Simulation summary

formula & space group & case & method & result & measured \\
\hline
pseudo-hollandite TlCr5Se8 & - & - & r²SCAN & formation enthalpy -0.82 eV/atom & - \\
MnFe6Ge6 & P6/mmm & - & PBE & maximum on-site magnetic moment 3.62 μ_B; saturation magnetization 0.00 T; abs((N_↑ − N_↓)/(N_↑ + N_↓)) at E_F 0.0 %; ferromagnetic stabilization energy relative to the lowest competing magnetic order -9 meV per magnetic atom & - \\
SrAg2 & Fd-3m, cubic & - & PBE & V/N 25.0 Å3/atom & SrAg2 (Imma): volume = 25.57 Å³/atom (diffraction) \\
cobalt(III) fluoride & Ibam, orthorhombic & - & HSE06 & formation enthalpy -2.25 eV/atom & CoF3 (R-3c): formation enthalpy = -187 kcal/mol (single crystal, 298 K) \\
CaTi2O5 & C2/m & - & r²SCAN & formation enthalpy -3.38 eV/atom & - \\
GdLu2AlC & P4/mmm, tetragonal & - & r²SCAN & mass per unit volume 8.21 g/cm³; energy relative to competing phases 16 meV per atom; cohesive energy of the solid 5.27 eV/atom; Fermi-level density of states 0.14 per eV per atom & - \\
TlGeCl3 & P63mc, hexagonal & no spin & r²SCAN & V/N 48.1 Å3/atom & - \\
Ba4Al5Si3 & P-6m2 & - & r²SCAN & formation enthalpy -0.42 eV/atom & - \\